Compound, Symmetry, Case, Method, Average volume per atom [Å3/atom], measured
K3Ag2AuAs2, "C2/m, No. 12", -, r2SCAN, 28, -
Pt3Cu4, R3m, -2% biaxial strain in the (0001) plane, MEAM (force field), 13, -
Ca2Co2SiN, "Immm, No. 71", "biaxial ε∥ = -1%, (010) plane", MACE-MPA-0 (machine-learned potential), 16, -
LuIn2, "P6/mmm, No. 191", -, SevenNet-l3i5 (machine-learned potential), 25, -
Cu2ZnSiSe4, "Pmn2_1, No. 31", "biaxial ε∥ = +1%, (010) plane", PBEsol, 21, -
antifluorite Mg2Sn, Fm-3m, -, PBEsol, 26, volume 25.73 Å³/atom (diffraction)
InGa3AsSb3, "Amm2, No. 38", -, AM05, 29, -
Mg2ZnCdO4, P1, P1 order, vdW-DF2, 11, -
Cd3Ni4Si, "P4/mmm, No. 123", P = 9 GPa, GAM, 13, -
Li2MnZrSe4, "P2/m, No. 10", (100)-layered antiferromagnetic order, r2SCAN, 20, -
Pb4SnSeTe4, "I4/mmm, No. 139", -, PBEsol, 32, -
Ni7Si, "Fm-3m, No. 225", -, PBEsol, 10, -